Task: estimate the r²SCAN result for titanium niobium tungsten nitride (TiNbW2N4) [Pmm2, #25].
Answer: cell volume per atom 10.2 Å³ per atom

Task: estimate the r²SCAN result for Sr3PbSe4 [P4/mmm].
Answer: cell volume per atom 30.5 Å³ per atom

Q: What does MS-B86bl give for yttrium niobium nitride (YNbN2) [P63/mmc, #194]?
A: The cell volume per atom is 12.2 Å³ per atom.

Task: estimate the LDA result for SrCO3 [Imm2, #44].
Answer: cell volume per atom 12.9 Å³ per atom
Experiment gives SrCO3 (Pnma) a volume of 12.95 Å³/atom (diffraction).

Q: What does rigid-ion Morse (force field) give for Sc2ZnSiO6 [R3]?
A: The cell volume per atom is 10.4 Å³ per atom.

Q: What does PBEsol give for ScCd3AlO6 [R3m] (at 12 GPa)?
A: The cell volume per atom is 12.2 Å³ per atom.

Task: estimate the PBEsol result for CaNiMnGe2 [I-4m2].
Answer: cell volume per atom 16.4 Å³ per atom

Q: What does sX-LDA give for 1T-PdSe2 [P-3m1]?
A: The cell volume per atom is 18.5 Å³ per atom.
In experiments on PdSe2 (Pbca), the volume is 21.20 Å³/atom (diffraction).

Task: estimate the SCAN+rVV10 result for Ni3In2Bi intermetallic [P6/mmm, #191].
Answer: cell volume per atom 17.3 Å³ per atom

Task: estimate the LDA result for In5GaSe3S3 [P3m1, #156].
Answer: cell volume per atom 25.8 Å³ per atom

Q: What does LDA give for NiVP2 [P63/mmc]?
A: The cell volume per atom is 12.3 Å³ per atom.

Q: What does HSE06 give for ScHfAg [P21/m]?
A: The cell volume per atom is 21.1 Å³ per atom.

Task: estimate the rVV10 result for GeSb2SeTe3 [R3m, #160].
Answer: cell volume per atom 31.3 Å³ per atom

Q: What does SevenNet-0 (machine-learned potential) give for Pd5Ag2Cu intermetallic [I4/mmm, #139]?
A: The cell volume per atom is 15.7 Å³ per atom.

Task: estimate the HSE03+SOC result for PtGaAgZn intermetallic [P4mm, #99].
Answer: cell volume per atom 16.3 Å³ per atom

Q: What does PBEsol give for CuPt-ordered Ga2PAs [R3m]?
A: The cell volume per atom is 21.4 Å³ per atom.

Task: estimate the HSE06 result for niobium molybdenum silicide (NbMo4Si) [Amm2, #38].
Answer: cell volume per atom 15.2 Å³ per atom

Task: estimate the r²SCAN result for zirconium nickel germanide (ZrNiGe) [P-62m, #189].
Answer: cell volume per atom 15.6 Å³ per atom

Task: estimate the MACE-MPA-0 (machine-learned potential) result for Ag2CdSe4 [I41/a] (at 8 GPa).
Answer: cell volume per atom 21.0 Å³ per atom

Q: What does optPBE-vdW give for Ta2VRh intermetallic [P4/mmm, #123]?
A: The cell volume per atom is 16.0 Å³ per atom.

Task: estimate the PBEsol result for ordered Sn0.25Si0.25Ge0.5 [P-4m2, #115] (biaxially strained by -2.25% in the (001) plane).
Answer: cell volume per atom 23.9 Å³ per atom

Task: estimate the r2SCAN+D3(BJ)-ATM+SOC result for TaTiMo2 intermetallic [C2/m, #12].
Answer: cell volume per atom 16.2 Å³ per atom

Q: What does SevenNet-l3i5 (machine-learned potential) give for titanium cobalt silicide (TiCoSi) [P4/nmm, #129] (10 GPa)?
A: The cell volume per atom is 12.6 Å³ per atom.

Q: What does r2SCAN+D3(BJ) give for YNaSSe [Cmmm, #65]?
A: The cell volume per atom is 23.5 Å³ per atom.

Q: What does PET-OMat-S (machine-learned potential) give for Mg6SeTe5 [R3, #146]?
A: The cell volume per atom is 33.1 Å³ per atom.

Task: estimate the PET-OMat-S (machine-learned potential) result for tantalum selenide (Ta2Se3) [P21/m, #11] (biaxially strained by -2% in the (010) plane).
Answer: cell volume per atom 20.0 Å³ per atom

Q: What does r2SCAN+D3(BJ)-ATM give for Rb3K3OTe2 [Fmm2, #42]?
A: The cell volume per atom is 34.8 Å³ per atom.

Q: What does r²SCAN give for ScGa6AlN8 [P-42m]?
A: The cell volume per atom is 11.6 Å³ per atom.

Q: What does HISS give for Ag6Al [C2/m]?
A: The cell volume per atom is 17.3 Å³ per atom.

Task: estimate the PBEsol result for Cd3HgSn4S4 [Cm].
Answer: cell volume per atom 24.2 Å³ per atom

Task: estimate the PET-OMat-S (machine-learned potential) result for metacinnabar (HgS).
Answer: cell volume per atom 27.0 Å³ per atom
Experimentally, it has a volume of 25.05 Å³/atom (diffraction).

Task: estimate the r²SCAN result for calcium lead sulfide (CaPb4S5) [I4/m, #87].
Answer: cell volume per atom 26.0 Å³ per atom